First-principles data

ordered Ta0.375Nb0.625N [P3m1], -1.6% (0001) biaxial strain / r²SCAN / density of states within about 0.4 eV of the Fermi energy 0.070 states/eV per atom / E_strained − E_unstrained 14.60 meV atom⁻¹ / mean in-plane stress (negative in compression) -13.52 GPa
PdBr2, free-standing 2D crystal, in the NiBr2 lattice / GGA-PBEsol / work function 5.22 eV
CaCoNiAs2 [I-4m2], +2% (110) biaxial strain / RPBE / magnetic moment per atom 0.20 μB per atom
ZrTiSeS3O2, free-standing 2D crystal / GGA-PBEsol / electron effective mass 0.52 m_e
BaSiO3 [Amm2], -2% (001) biaxial strain / GGA-PBEsol (remark: doubtful) / E_strained − E_unstrained 9.068 meV atom⁻¹
Ir2RuPtSi8 [Pmm2] / r²SCAN / V/N 15.3 Å^3/atom
Pd [Fm-3m] / r²SCAN / density of states within about 0.2 eV of the Fermi energy 2.134 states/eV per atom / mean magnitude of the group velocity on the Fermi surface 2.801 10⁵ m/s
ordered Sc0.8Al0.2N [I4/mmm] / r²SCAN (remark: without LO-TO splitting) / top zone-centre optical mode 795 cm-1
GeSiN2O [Cm], -1.5% biaxial strain parallel to (001), zero out-of-plane strain / MACE-MPA-0 (machine-learned potential) / E_strained − E_unstrained 5.579 meV atom⁻¹ / mean in-plane stress (negative in compression) -4.533 GPa
antifluorite Rb2O / r2SCAN+D3(BJ) / theoretical energy band gap 1.88 eV
PbHgSe2 [R-3m] / GGA-PBE / a 4.275 angstrom / unit cell dimension c 20.56 angstrom / D_calc 8.663 g/cm3 / mean NN distance 2.970 angstrom / shortest Hg–neighbor distance in the first coordination shell 2.935 angstrom / first-shell Hg bond distance (max.) 2.935 angstrom
CuInSe2 [Pmn21], -2% biaxial strain in the (010) plane / GGA-PBE / V/N 25.0 Å^3/atom [experimental value: unstrained CuInSe2 (I-42d): volume = 24.29 Å³/atom (diffraction)]
CaF2 [P42/mnm], at a pressure of 2.5 GPa / GGA-PBEsol / theoretical lowest direct bandgap 6.954 eV [experimental value: CaF2 (fluorite, Fm-3m) at ambient pressure: smallest direct gap = 11.7 eV (single crystal, Γ15-Γ1 interband transition, above exciton peak, reflection spectra)]
LuAlO3 [C2/m] / GGA-PBEsol / theoretical energy band gap 4.18 eV
ScCuFe2S4 [P4/mmm], on the lattice of ScCuMn2S4 / GGA-PBE / magnetic moment per atom 0.52 μB per atom
HfZr2VN4 [Pmm2] / HSE / magnetic moment per atom 0.27 μB per atom